Simulation summary

Ga2O3 (gallium sesquioxide) (R-3); MACE-MPA-0 (machine-learned potential); volume: 10.5 Å³/atom; vs experiment: Ga2O3 (C2/m): volume 10.44 Å³/atom (273 K, diffraction)
Ge7SnSi2 (Imm2); GFN1-xTB (tight binding); volume: 24.5 Å³/atom
YSc4N5 (C2/m); MACE-MPA-0 (machine-learned potential); volume: 12.2 Å³/atom
tetragonal strontium zirconium trioxide; PBE; volume: 14.2 Å³/atom; vs experiment: SrZrO3 (Pnma): volume 13.79 Å³/atom (diffraction)
PtPdSi2 (Pmn21); PBEsol; volume: 14.7 Å³/atom
PbSnTe2 (P4/mmm); PBEsol; volume: 32.3 Å³/atom
Si (elemental silicon) (C2/m); PBEsol; volume: 20.9 Å³/atom; vs experiment: Si (Fd-3m): volume 20.02 Å³/atom (diffraction)
Y4CdAs4S (R3m); PET-MAD-S 1.6 (machine-learned potential); volume: 32.0 Å³/atom
Na2TaNbO6 (R-3); PBE; volume: 12.2 Å³/atom
TiNbSi4 (F222); PBEsol; volume: 14.1 Å³/atom
ZnCd2Hg3S3Te3 (Cm); r2SCAN; volume: 29.3 Å³/atom
thallium indium sulfide-II (R-3m); PET-MAD-S 1.6 (machine-learned potential); volume: 24.3 Å³/atom; vs experiment: volume 23.39 Å³/atom (diffraction)